Ag$_{3}$Pt$_{5}$ [Amm2] by HSE → computed band gap 0.0 eV
As$_{4}$Ga$_{4}$InP [R3m], biaxially strained by +1.5% in the (0001) plane, cell otherwise fixed by DD-RSH-CAM → computed smallest direct gap 0.734 eV
AsHf$_{4}$PSi$_{2}$Te$_{4}$ [I$\bar{4}$2m] by r²SCAN+D3(BJ) → volume 22 Å³ per atom
BiS$_{4}$Sb$_{3}$Te$_{2}$ [Cm], uniaxial strain ε = +1% along [010] by HSE06+D3(BJ) → computed smallest direct gap 0.940 eV
In2Ga3BAs6 [Pmm2] by r²SCAN (remark: without LO-TO splitting) → highest zone-center phonon 557 cm⁻¹
Cu$_{2}$RhSc [P4/mmm] by DFT-LDA (remark: without LO-TO splitting) → highest zone-center phonon 270 cm⁻¹
I$_{6}$NaRb$_{2}$Rh [P$\bar{3}$m1] by DFT-LDA → hole mass (harmonic mean over directions) 0.836 m_e, highest zone-centre vibration of the computed cell 217.9 cm⁻¹
C$_{2}$TiV$_{2}$ [Immm] by GGA-PBEsol (remark: without LO-TO splitting) → highest zone-center phonon 709 cm⁻¹
Pt4Mg3In5 [P-43m] by MS-PBEl → formation energy -0.6 eV per atom
Al$_{3}$As$_{5}$BGa [R3m], biaxially strained by -2.25% in the (0001) plane, cell otherwise fixed by GGA-PBEsol → lowest optical phonon at the zone centre (negative if imaginary) 45.38 cm⁻¹
AgVZr [P4/nmm] by GGA-PBEsol → formation energy 0.0 eV per atom
Au2MgSiO4 [C2/m] by optB88-vdW → computed band gap 0.2 eV
Sr3PdAs4 [Immm] by GGA-PBEsol → bulk modulus 54 GPa
dimanganese arsenide (Mn$_{2}$As) [P4/nmm] by r²SCAN → volume 16 Å³ per atom; vs observed: volume = 14.86 Å³/atom (diffraction)
Al8P5Sb3 [Pm], +0.75% biaxial strain in the (010) plane by HSE → lowest optical phonon at the zone centre (negative if imaginary) 50.71 cm⁻¹
AgAu$_{2}$CaZn$_{2}$ [P$\bar{3}$m1] by mBEEF (remark: doubtful: it includes the strain energy of another functional's geometry) → formation energy -0.5 eV per atom
BrClI$_{4}$ [P1] by HSE06+D3(BJ) → hole mass (harmonic mean over directions) 2.011 m_e, shear modulus (Hill average) 4.59 GPa, Young's modulus (Hill average) 11.88 GPa, highest zone-centre vibration of the computed cell 331.3 cm⁻¹, energy of mixing from I2Br and I2Cl in the P1 structure 1.327 meV/atom, Poisson's ratio (Hill average) 0.293
TiB [Cmcm] by HSE → volume 10 Å³ per atom; vs observed: TiB (Pnma): volume = 10.67 Å³/atom (diffraction)
Cd$_{5}$S$_{4}$Se$_{2}$Zn [Cm] by Stillinger-Weber (force field) → shear modulus (Hill average) 37.16 GPa, Young's modulus (Hill average) 92.88 GPa, Poisson's ratio (Hill average) 0.250, longitudinal speed of sound in a polycrystal 4.681 km/s, transverse speed of sound in a polycrystal 2.704 km/s, elastic Debye temperature 306.1 K
Hg$_{2}$SSe$_{3}$Te$_{2}$ [Cm], biaxial ε$_{∥}$ = -0.75%, (001) plane by r²SCAN+D3(BJ) → lowest optical phonon at the zone centre (negative if imaginary) -35.23 cm⁻¹
SrO2 [C2/c] by DD-RSH-CAM → computed band gap 7.4 eV
AlAs$_{2}$LaNi$_{2}$ [P$\bar{3}$m1] by SevenNet-0 (machine-learned potential) (remark: doubtful: the cell is unstable against strain in DFT) → elastic constant C44 23.21 GPa, Poisson's ratio (Hill average) 0.407, longitudinal speed of sound in a polycrystal 4.194 km/s, transverse speed of sound in a polycrystal 1.659 km/s, elastic Debye temperature 218.0 K
OTi$_{6}$ [P$\bar{3}$1m], +3.6% strain along the [0001] axis, no transverse cell relaxation by HSE → density of states within about 0.2 eV of the Fermi level 0.491 states/eV per atom, energy relative to the unstrained cell 17.81 meV/atom, uniaxial stress, positive in tension 10.26 GPa
GaSnTi$_{4}$ [P$\bar{6}$m2], biaxially strained by -4.5% in the (11$\bar{2}$0) plane, cell otherwise fixed by r²SCAN → lowest optical phonon at the zone centre (negative if imaginary) 94.32 cm⁻¹
AlNaSe$_{2}$ [R3m] by GGA-PBEsol (remark: without LO-TO splitting) → highest zone-center phonon 378 cm⁻¹
Au$_{4}$Fr$_{4}$S$_{3}$Se [Imm2] by r²SCAN → mean electronic relative permittivity 4.185, long-wavelength refractive index (mean over directions) 2.046
Bi$_{2}$NaO$_{6}$Sc [R3], biaxial ε$_{∥}$ = -1.5%, (0001) plane by MACE-MPA-0 (machine-learned potential) → energy relative to the unstrained cell 4.169 meV/atom, mean in-plane stress, positive in tension -3.092 GPa
Al$_{4}$CoPt$_{2}$ [R$\bar{3}$m], biaxial ε$_{∥}$ = +1.2%, (0001) plane by HSE → density of states within about 0.2 eV of the Fermi level 0.134 states/eV per atom, energy relative to the unstrained cell 4.240 meV/atom, mean in-plane stress, positive in tension 3.826 GPa
HfZrBr5Cl [Cm] by rSCAN (remark: doubtful: it includes the strain energy of another functional's geometry) → energy of mixing from Zr2Br5Cl and Hf2Br5Cl in the Amm2 structure -4.247 meV/atom
alpha-rhombohedral boron, uniaxial strain ε = -0.75% along [11$\bar{2}$0] by rMS-RPBEl → energy relative to the unstrained cell 0.611 meV/atom, uniaxial stress, positive in tension -3.408 GPa
GaLi$_{3}$ [Fm$\bar{3}$m], biaxial ε$_{∥}$ = -2.4%, (110) plane by PET-OMat-S (machine-learned potential) (remark: without LO-TO splitting) → highest zone-center phonon 411 cm⁻¹
F$_{2}$NiO$_{2}$ [P$\bar{1}$], uniaxial strain ε = +1.2% along [010] by r²SCAN+rVV10 → lowest optical phonon at the zone centre (negative if imaginary) 161.5 cm⁻¹